First-principles data

titanium disulfide (space group No. 164), +2% biaxial strain in the (0001) plane / PBE+D3(BJ) / lattice constant a 3.424 Å / lattice constant c 5.469 Å / density 3.349 g/cm³ / mean distance to the nearest neighbour 2.424 Å / shortest distance from Ti to its first shell of neighbours 2.424 Å / longest distance from Ti to its first shell of neighbours 2.424 Å [lab value: unstrained TiS2 (P-3m1): density 3.22 g/cm³ (approximate); unstrained TiS2 (hexagonal layered, P-3m1): a = 3.408, c = 5.699 Å (powder)]
GeSi2N4 (space group Cc), +0.5% uniaxial strain along [010] / DFT-PBE / lattice constant a 6.560 Å / lattice constant b 9.440 Å / lattice constant c 5.717 Å / density 4.228 g/cm³ / mean distance to the nearest neighbour 1.763 Å / shortest distance from Si to its first shell of neighbours 1.728 Å
AlBiFe2O6 (space group No. 146), -3% uniaxial strain along [0001] / DFT-PBEsol / lattice constant a 5.240 Å / lattice constant c 13.44 Å / density 6.916 g/cm³ / mean distance to the nearest neighbour 1.964 Å / shortest distance from O to its first shell of neighbours 1.909 Å / longest distance from O to its first shell of neighbours 2.126 Å
AgPd6AuSn4 (space group No. 164), at 1.5 GPa / DFT-PBE / lattice constant a 4.608 Å / lattice constant c 11.49 Å / density 11.14 g/cm³ / mean distance to the nearest neighbour 2.753 Å / shortest distance from Ag to its first shell of neighbours 2.859 Å / longest distance from Ag to its first shell of neighbours 3.138 Å
PtNiAgCu5 (space group No. 25), +1.5% uniaxial strain along [001] / DFT-PBEsol / lattice constant a 3.565 Å / lattice constant b 3.717 Å / lattice constant c 7.488 Å / density 11.37 g/cm³ / mean distance to the nearest neighbour 2.521 Å / shortest distance from Ag to its first shell of neighbours 2.575 Å
Na3TaNb2O9 (space group No. 164), +2% biaxial strain in the (0001) plane / DFT-PBE / lattice constant a 5.731 Å / lattice constant c 6.757 Å / density 5.009 g/cm³ / mean distance to the nearest neighbour 2.158 Å / shortest distance from O to its first shell of neighbours 1.998 Å / longest distance from O to its first shell of neighbours 2.005 Å
Ta5Ge3 (space group No. 140), +1.2% biaxial strain in the (001) plane / DFT-PBEsol / lattice constant a 6.680 Å / lattice constant c 11.85 Å / density 14.10 g/cm³ / mean distance to the nearest neighbour 2.637 Å / shortest distance from Ge to its first shell of neighbours 2.583 Å / longest distance from Ge to its first shell of neighbours 2.962 Å [lab value: unstrained Ta5Ge3 (α, tetragonal, I4/mcm): a = 6.6, c = 12.01 Å]
cobalt digermanide (space group No. 164), at 4 GPa / DFT-PBEsol / lattice constant a 2.938 Å / lattice constant c 5.486 Å / density 8.269 g/cm³ / mean distance to the nearest neighbour 2.369 Å / mean distance from the Ge site to its 3 nearest neighbours 2.369 Å [lab value: CoGe2 (face-centered orthorhombic) at ambient pressure: density 7.5 g/cm³]
ordered Ta0.75Nb0.25C (space group No. 25), +0.5% uniaxial strain along [001] / DFT-PBE / lattice constant a 3.050 Å / lattice constant b 5.751 Å / lattice constant c 5.320 Å / density 12.17 g/cm³ / mean distance to the nearest neighbour 2.275 Å / shortest distance from Nb to its first shell of neighbours 2.281 Å
YInGa2O6 (space group No. 8), +1.2% uniaxial strain along [100] / DFT-PBE / lattice constant a 12.54 Å / lattice constant b 3.368 Å / lattice constant c 6.129 Å / density 5.676 g/cm³ / mean distance to the nearest neighbour 1.972 Å / shortest distance from Ga to its first shell of neighbours 1.858 Å
HfWO5 (space group Pmn21), +0.5% biaxial strain in the (010) plane / DFT-PBEsol / lattice constant a 3.854 Å / lattice constant b 3.893 Å / lattice constant c 13.28 Å / density 7.375 g/cm³ / mean distance to the nearest neighbour 1.896 Å / shortest distance from Hf to its first shell of neighbours 1.964 Å
KBiHf2O6 (space group No. 25) / DFT-PBEsol / lattice constant a 4.068 Å / lattice constant b 8.251 Å / lattice constant c 4.138 Å / density 8.382 g/cm³ / mean distance to the nearest neighbour 2.136 Å / shortest distance from O to its first shell of neighbours 1.988 Å
In2GaAl3N6 (space group No. 8), -1.5% biaxial strain in the (001) plane / DFT-PBE / lattice constant a 11.93 Å / lattice constant b 3.224 Å / lattice constant c 7.879 Å / density 5.251 g/cm³ / mean distance to the nearest neighbour 1.945 Å / shortest distance from In to its first shell of neighbours 2.097 Å
TiRuO4 (space group No. 113) / DFT-PBE / lattice constant a 4.665 Å / lattice constant c 5.879 Å / density 5.528 g/cm³ / mean distance to the nearest neighbour 1.946 Å / shortest distance from Ti to its first shell of neighbours 1.945 Å / longest distance from Ti to its first shell of neighbours 2.025 Å
ordered Y3Sc0.5Ga0.5N4 (space group No. 10), +1.2% biaxial strain in the (001) plane / DFT-PBEsol / lattice constant a 5.936 Å / lattice constant b 3.388 Å / lattice constant c 10.95 Å / density 5.811 g/cm³ / mean distance to the nearest neighbour 2.350 Å / shortest distance from N to its first shell of neighbours 2.262 Å
Li3TaO4 (space group Pmn21), +0.5% uniaxial strain along [001] / DFT-r2SCAN / lattice constant a 6.502 Å / lattice constant b 5.599 Å / lattice constant c 4.916 Å / density 4.932 g/cm³ / mean distance to the nearest neighbour 1.892 Å / shortest distance from Li to its first shell of neighbours 1.950 Å
ordered Ba0.5Ca0.5TiO3 (space group No. 123), +2% uniaxial strain along [001] / DFT-PBEsol / lattice constant a 5.514 Å / lattice constant c 3.981 Å / density 5.064 g/cm³ / mean distance to the nearest neighbour 2.119 Å / shortest distance from Ti to its first shell of neighbours 1.950 Å / longest distance from Ti to its first shell of neighbours 1.990 Å
MgZnO2 (space group C2/m) / DFT-PBE / lattice constant a 10.08 Å / lattice constant b 3.039 Å / lattice constant c 5.251 Å / density 5.104 g/cm³ / mean distance to the nearest neighbour 2.134 Å / β of the conventional cell 100.1 °
ordered Mg0.25Zn0.75O (space group No. 25), at 10 GPa / DFT-PBEsol / lattice constant a 3.174 Å / lattice constant b 6.322 Å / lattice constant c 4.434 Å / density 5.308 g/cm³ / mean distance to the nearest neighbour 1.929 Å
Sc4AlInN6 (space group No. 12), +1% uniaxial strain along [010] / DFT-PBEsol / lattice constant a 5.454 Å / lattice constant b 9.462 Å / lattice constant c 5.446 Å / density 5.083 g/cm³ / mean distance to the nearest neighbour 2.166 Å / shortest distance from N to its first shell of neighbours 2.060 Å
CrTiHfN3 (space group No. 156) / DFT-PBE / lattice constant a 3.093 Å / lattice constant c 7.275 Å / density 8.828 g/cm³ / mean distance to the nearest neighbour 2.135 Å / shortest distance from Ti to its first shell of neighbours 2.143 Å / longest distance from Ti to its first shell of neighbours 2.178 Å
SnBiSbS4 (space group No. 119) / DFT-PBE / lattice constant a 5.663 Å / lattice constant c 11.27 Å / density 5.309 g/cm³ / mean distance to the nearest neighbour 2.776 Å
ordered Sn0.75Ge0.25 (space group No. 15), -1.2% biaxial strain in the (001) plane / DFT-PBEsol / lattice constant a 6.162 Å / lattice constant b 15.82 Å / lattice constant c 4.287 Å / density 7.272 g/cm³ / mean distance to the nearest neighbour 2.853 Å / shortest distance from Ge to its first shell of neighbours 2.685 Å
BaPtSi (space group No. 198) / DFT-PBE / lattice constant a 6.723 Å / density 7.881 g/cm³ / mean distance to the nearest neighbour 2.665 Å [lab value: a = 6.633 Å]